{"formula": "layered perovskite Sr₂RuO₄", "xc": "SCAN", "longitudinal sound speed [km/s]": 6.63, "transverse sound velocity v_t [km/s]": 3.68, "Debye temperature θ_D [K]": 507, "experiment": "Debye temperature 465 K (300 K, from elastic constants by resonant ultrasound spectroscopy)"}
{"formula": "chiral clathrate Ba₆Ge₂₅", "xc": "PBE+D3", "longitudinal sound speed [km/s]": 3.63, "transverse sound velocity v_t [km/s]": 2.05, "Debye temperature θ_D [K]": 233, "experiment": "Debye temperature 250 K (type-IX clathrate, calorimetric, heat capacity)"}